crystal; symmetry; case; theory; theoretical VBM–CBM gap [eV]; measured
AlBN2; P3m1; (11-20) surface, 7.1 Å film; HSE06@PBE; 3.68; -
Ge1 S1 Se1 Sn1; Pmc2₁, No. 26; two-dimensional (2D) nanosheet, 3 monolayers; GLLB-SC; 1.09; -
WZ AlAs(112̄0) surface; -; 10.0 Å thick; GGA-PBEsol; 1.49; bulk AlAs (F-43m): band gap 2.16 eV
HgCdSTe; P3m1; (11-20) surface, 8.7 Å film; HSE; 1.88; -
α-HfNBr; -; two-dimensional (2D) nanosheet, 1-layer-thick film; optB88-vdW; 2.31; -
Bi1 S1 Sb1 Te2; R3m, No. 160; two-dimensional (2D) nanosheet, 3 monolayers; r2SCAN+D3(BJ); 0.49; -
Ag3 K1 Se2(110) surface; C2/m, No. 12; 4.2 Å thick; GGA-PBE; 2.11; bulk Ag3 K1 Se2 (C2/m): optical gap 1.0 eV (roughly, an indirect gap, at an unstated temperature, by UV–vis spectroscopy)
LiNbO3; C2/m; -; HSE; 5.08; LiNbO3 (trigonal, R3c): band gap 4.0 eV
Fe1 Mn1 O2(001) surface; I4₁/amd, No. 141; 6.7 Å thick; GGA-PBE; 0.00; -
S1 Se1 Te1 Zn3(112̄0) surface; P3m1, No. 156; 8.2 Å thick; PBE0@PBE; 3.33; -
Ge1 S1; -; two-dimensional (2D) nanosheet; HSE; 2.37; -
Sn2Ge2AsS2Cl; Pm; -; HSE; 0.64; -